Calculated properties

PBEsol+D3 run on PbFCl-type BaFBr finished: atomic volume = 24.2 Å³ per atom [lab value: volume = 25.20 Å³/atom (diffraction)]